Calculated properties

- ThY2SiON4 (I4/mcm), gap: HSE06, wavelength: 589, thickness: 500: r2SCAN with independent particles and HSE06's gap, at long wavelengths static refractive index in the independent-particle approximation 2.51, IPA birefringence Δn(0) in the static limit 0.016
- lead zirconate titanate 50/50 (I4mm): r²SCAN magnetic moment per atom 0.00 μB/atom
- strontium sulphate (Cmcm): r²SCAN modulus of elasticity in shear 24 GPa, tensile modulus 64 GPa [observed: SrSO4 (celestite, Pnma): shear modulus 21.4 GPa (isotropic polycrystal average)]
- GaMo2B2 (P4/mbm), (1 1 0) facet: r²SCAN electron work function 4.55 eV
- Sc4AsTe3 (Cmmm): r2SCAN+rVV10 B0 73 GPa
- Cd4NO3F7 (Cm): HSE06+D3 computed energy band gap 4.33 eV
- TaSnS4 (P3m1): r²SCAN enthalpy of formation -0.78 eV atom⁻¹
- α-aluminum(III) oxide: r²SCAN self-trapping energy EST of a hole 0.81 eV, self-trapped hole level depth 2.33 eV
- Nb8Ba7K8TeS32 (P1): r²SCAN enthalpy of formation -1.57 eV atom⁻¹
- tetragonal strontium molybdate(VI): r2SCAN+rVV10 V/N 14.4 Å³ per atom [observed: volume 14.59 Å³/atom (diffraction)]
- GaLu4Te3 (Cmmm): GGA-PBEsol B0 64 GPa
- Na2BiNbO6 (R3), interstitial Cu: SCAN (remark: in a cell of 20 atoms) Eb of one added Cu atom 0.51 eV, lattice volume expansion due to a single copper interstitial 19.5 Å^3
- Zn4Ru3Ni9Ba7KGeAs15 (Pmm2): r²SCAN magnetic moment per atom 0.01 μB/atom
- ZnBe3Ni6Co2Si4 (F-43m): r²SCAN ρ 6.94 g/cm³, energy relative to the most stable decomposition products 48 meV atom⁻¹, cohesion energy 4.75 eV atom⁻¹, total density of states (TDOS) at EF 0.37 per eV per atom
- LiGaAlSbO6 (Pna21): r2SCAN+rVV10, averaged at 300 K average hole effective mass 7.79 m_e
- RuO4 (C2/c): evGW0 computed energy band gap 5.31 eV
- Zn3Tl2Se4 (P-4m2): HSE06 computed energy band gap 1.25 eV
- TaPaGa2Ca4O12 (P-1): r²SCAN ρ 6.16 g/cm³, energy relative to the most stable decomposition products 44 meV atom⁻¹, cohesion energy 6.23 eV atom⁻¹
- Pd6La4O19 (I23): r²SCAN modulus of elasticity in shear 69 GPa, tensile modulus 177 GPa
- FeSi-type ruthenium monosilicide (P213), (1 1 1) facet: r²SCAN (remark: may be polar) γ_surf 2.47 J/m²
- BeMgTe2 (I-42d), (1 1 0) facet: r²SCAN γ_surf 0.38 J/m²
- CaRu2Ge2 (I4/mmm): r²SCAN magnetic moment per atom 0.00 μB/atom
- calcite-type indium(III) borate (R-3c), (10-14) facet, atoms: relaxed in HSE06, against: InP: band alignment (HSE06, as a correction to r2SCAN+rVV10) HSE06 conduction band offset relative to InP 0.44 eV, HSE06 valence band offset (hole barrier) from InP 2.93 eV, HSE06 limiting barrier height for carriers from InP 0.44 eV
- Ti2Zr2ZnN3 (P63/mmc), without spin polarization: r²SCAN ρ 6.31 g/cm³, cohesion energy 6.01 eV atom⁻¹, total density of states (TDOS) at EF 0.435 per eV per atom